We ran HSEsol on pyrite platinum diphosphide and found that its calculated band gap is 1.66 eV.
We ran HSE12s on D019 Ni3In and found that its calculated band gap is 0.00 eV. When it is measured, the band gap is 0 eV (a metal, no gap).